DFT results

At the an optimally tuned hybrid with spin-orbit coupling level, InKSe₂ [C2/c] (structure from r2SCAN with the rVV10 vdW correction) shows a calculated band gap of 3.2 eV. Experimentally, InKSe2 (C2/c) has an optical gap of 2.71 eV (at an unstated temperature, from a Tauc plot of absorption, on a film).

According to HSE06, Fe₅Y₃O₁₂ [Ia3̄d] (r2SCAN+U relaxed structure) has a calculated band gap of 3.2 eV. Measurements on it find a band gap of 3.0 eV.

At the revTPSS level, TeI4 [I41/amd] (remark: it relaxed far from the starting structure) shows a calculated band gap of 2.1 eV.

At the G0W0 from r2SCAN+U with spin-orbit coupling level, spinel Cr₂CdS₄ (r2SCAN-optimized structure) shows a calculated band gap of 2.3 eV. As measured, it has an optical gap of 1.6 eV (spinel, 300 K, approximate).